Simulation summary

Crystal; Symmetry; Case; experiment; Method; Remark; Result
MgSiO3; C2/m, #12; neutral Va_O (next to 1 Mg and 2 Si), calculated in a cell of 30 atoms; -; PBEsol; -; "average displacement of first-nearest-neighbor atoms away from the defect site -0.035 Å; largest displacement magnitude among host-lattice atoms 0.097 Å"
CdZnSeTe; P3m1; (11-20) surface, 6.5 Å film; -; HSE06@PBE; -; calculated energy band gap 2.51 eV
SiGe; Cmc21; -; -; PBEsol; -; mixing enthalpy (reference states: Si and Ge, both in space group P63/mmc) 13.77 meV/atom
Si; -; neutral F_i, relative to the pure elements, supercell of 32 atoms; -; PBE; -; ΔE_f -1.36 eV
SnGe; Pmma, #51; neutral Va_Sn, calculated in a cell of 32 atoms; -; PBE; -; N(E) within ~0.4 eV of E_F 0.270 states/eV per atom
ZrSSe; P3m1; neutral S-on-Se antisite (site 1 of 3), 36-atom cell; undoped ZrSSe (alloy, P-3m1): band gap = 1.32 eV (optical absorption); HSE06; -; "calculated widest DOS gap near the Fermi level E_F 1.024 eV; calculated E_gap (HOMO-LUMO) 1.024 eV"
ZrAs2(001) surface; Pnma, #62; 13.5 Å thick film; -; PBE; doubtful: it includes the strain energy of another functional's geometry; specific surface energy 1.26 J m⁻²
WS2; P63/mmc; sheet, 2 layers; WS2 (R3m): ionisation energy = 5.74 eV (film, 1 layer); HSE06@PBE; -; ionization potential 5.48 eV
L12 TaAl3; -; Cu_Al, 1 in every 24 substituted; -; PBE; -; N(E) within ~0.4 eV of E_F 0.545 states/eV per atom
CsRbAu2Se2(010) surface; Amm2, #38; 14.3 Å thick film; -; HSE06@PBE; -; calculated energy band gap 2.48 eV
Ta2VC3; I4/mmm, #139; Sc_Ta, with 10% scandium; -; r²SCAN; -; N(E) within ~0.4 eV of E_F 0.378 states/eV per atom
β-Si3N4; P63/m, #176; C_N (site 1 of 2), 1 in every 16 substituted; -; PBEsol; doubtful: it includes the strain energy of another functional's geometry; energy of substitution 3.81 eV
Au3In2Ga4(0001) surface; P-3m1, #164; 10.8 Å thick film; -; PBE+D3(BJ); -; N(E) within ~0.2 eV of E_F 0.359 states/eV per atom
HgMg3S3Se; P3m1, #156; -; -; PET-OMAD-S (machine-learned potential); -; V/N 24.1 Å^3/atom
orthorhombic MgGeN2; Pna21; (100) surface, 11.0 Å film; -; r2SCAN+D3(BJ)-ATM; -; ionization potential 4.99 eV
Sb2SeTe2; R3m, #160; ultrathin sheet, 1-layer-thick film; -; optB88-vdW; -; energy of cleavage 0.43 J m⁻²